rev-vdW-DF2 run on In2AlGaSe6 (R3m) finished: effective mass of electrons = 0.10 mₑ
vdW-DF-cx run on MgZn5O6 (C222), +1.6% biaxial strain in the (010) plane finished: effective mass of electrons = 0.19 mₑ
DFT (r2SCAN) run on Sc4TeSe5 (C2), +3.6% uniaxial strain along [100], other dimensions held (remark: doubtful) finished: effective mass of electrons = 1.29 mₑ
HSE12s run on C2H6Zn (P21/c), at 4 GPa finished: effective mass of electrons = 0.87 mₑ
DFT (PBEsol) run on trigonal InAl3B2N6 (No. 156), at 10 GPa finished: effective mass of electrons = 0.77 mₑ
DFT (PBEsol) run on monoclinic Cu2InAlO4 (No. 10), -0.5% (100) biaxial strain finished: effective mass of electrons = 0.57 mₑ
revTPSS run on monoclinic BaSb3 (No. 14) finished: effective mass of electrons = 0.35 mₑ
DFT (PBEsol) run on Ba2LuBiAu2Te6 (C2/m) finished: effective mass of electrons = 0.31 mₑ
LMBJ run on triclinic C28H12F4N4O2S2 (No. 2), at 4 GPa (remark: doubtful) finished: effective mass of electrons = 1.41 mₑ
MS-B86bl run on monoclinic C4H7BrINTe2 (No. 9), at 3 GPa finished: effective mass of electrons = 1.75 mₑ
r2SCAN-L run on cubic Cs2KYBr6 (No. 225), +1.2% (001) biaxial strain (remark: doubtful) finished: effective mass of electrons = 1.60 mₑ
DFT (r2SCAN) run on triclinic Ga2Al2PSb3 (No. 1), 42% unlike-species pairs, P1 ordering finished: effective mass of electrons = 0.12 mₑ
DFT (r2SCAN) run on α-Mg2C3, +2% (001) biaxial strain finished: effective mass of electrons = 0.46 mₑ
optB88-vdW run on VNbO5 (P4/nmm), +1.5% uniaxial strain along [100], other dimensions held (remark: doubtful) finished: effective mass of electrons = 1.47 mₑ
GLLB-SC run on 2H-AlP, under biaxial strain of -2.25% in the (0001) plane, other dimensions fixed (remark: doubtful) finished: effective mass of electrons = 0.39 mₑ
DFT (LDA) run on cubic CaPbY4O8 (No. 216) finished: effective mass of electrons = 0.83 mₑ
r2SCAN+D3(BJ) run on C5N4 (R3c) (remark: doubtful) finished: effective mass of electrons = 2.24 mₑ
DFT (LDA) run on tetragonal LiYO2 (No. 129), lattice fixed to that of LiBiO2 finished: effective mass of electrons = 0.57 mₑ
MVS run on Tl4CdHgSi2Te8 (P-42m) (remark: doubtful) finished: effective mass of electrons = 0.54 mₑ
DFT (PBEsol) run on orthorhombic BaSr5ZrO8 (No. 71) finished: effective mass of electrons = 0.65 mₑ
DFT (PBEsol) run on rhombohedral KClF6 (No. 166) (remark: doubtful) finished: effective mass of electrons = 1.84 mₑ
DFT (r2SCAN) run on monoclinic AgCNS, -3% [100] uniaxial strain finished: effective mass of electrons = 0.65 mₑ
rVV10 run on CO2 (Pbcn) finished: effective mass of electrons = 0.71 mₑ
DFT (LDA) run on Sc2GeSe4 (Fd-3m) finished: effective mass of electrons = 0.54 mₑ
hybrid DFT (HSE06) run on tetragonal InAlB2Sb4 (No. 121) (remark: doubtful: the gap is so narrow that the bands may be inverted) finished: effective mass of electrons = 0.09 mₑ
WC run on monoclinic Mg2HgSe2Te (No. 8) finished: effective mass of electrons = 0.13 mₑ
DFT (PBEsol) run on monoclinic Mg8TiSi3Se16 (No. 6) finished: effective mass of electrons = 2.32 mₑ
HSE06+D3(BJ) run on MgSc2S4 (R-3m), +5.4% shear strain between [11-20] and [1-100] finished: effective mass of electrons = 1.49 mₑ
hybrid DFT (HSE06) run on orthorhombic Cs2AuBi (No. 63), under biaxial strain of +3% in the (100) plane, other dimensions fixed finished: effective mass of electrons = 0.22 mₑ
DFT (r2SCAN) run on wurtzite GaAs (P63mc), +1.8% shear strain between [0001] and [1-100] finished: effective mass of electrons = 0.05 mₑ [measured: unstrained GaAs (zinc blende, F-43m): electron mass = 0.067 m_e (literature value)]
mBJ run on rhombohedral Sr3Ta2O8 (No. 166) finished: effective mass of electrons = 0.52 mₑ
WC run on SrMgO4 (C2), +1% biaxial strain in the (100) plane finished: effective mass of electrons = 1.35 mₑ